Crystal & Symmetry & System & Theory & Mean atomic volume [A^3/atom] & experimental value \\
\hline
MgO & Fm-3m & +1% biaxial strain in the (110) plane & r2SCAN+rVV10 & 9.3 & unstrained MgO (Fm-3m): volume = 9.35 Å³/atom (300 K, diffraction) \\
IrO2 & P42/mnm & at 3 GPa & PET-OMAD-S (machine-learned potential) & 10.4 & IrO2 (P42/mnm) at ambient pressure: volume = 10.68 Å³/atom (diffraction) \\
wurtzite ZnTe & - & -2.4% biaxial strain in the (0001) plane & PET-MAD-S 1.6 (machine-learned potential) & 27.5 & unstrained ZnTe (P63mc): volume = 27.59 Å³/atom (diffraction) \\
Ga2AlN3 & I-4m2 & - & PET-OMAD-S (machine-learned potential) & 11.1 & - \\
calcium zinc phosphide CaZn$_2$P$_2$ & No. 164 & at 5 GPa & DFT-PBEsol & 17.5 & CaZn2P2 (P-3m1) at ambient pressure: volume = 19.31 Å³/atom (diffraction) \\
HfMoCO & No. 156 & - & PET-OMAD-S (machine-learned potential) & 11.1 & - \\
NiAs-type SnCu & - & - & SCAN & 18.3 & volume = 19.33 Å³/atom (diffraction) \\
molybdenum zirconium nitride MoZr$_3$N$_4$ & No. 187 & - & PET-OMAD-S (machine-learned potential) & 11.2 & - \\
lutetium cobalt boride LuCo$_3$B$_2$ & No. 191 & - & PET-OMAD-S (machine-learned potential) & 10.2 & volume = 10.77 Å³/atom (diffraction) \\
tungsten aluminum carbide WAlC$_2$ & No. 156 & - & PET-MAD-S 1.6 (machine-learned potential) & 12.5 & - \\
titanium tungsten aluminum carbide TiWAlC & No. 187 & - & DFT-r2SCAN & 13.3 & - \\
rock-salt SrO & No. 225 & -2% biaxial strain in the (001) plane & rigid-ion Morse (force field) & 16.5 & unstrained SrO (Fm-3m): volume = 14.99 Å³/atom (diffraction) \\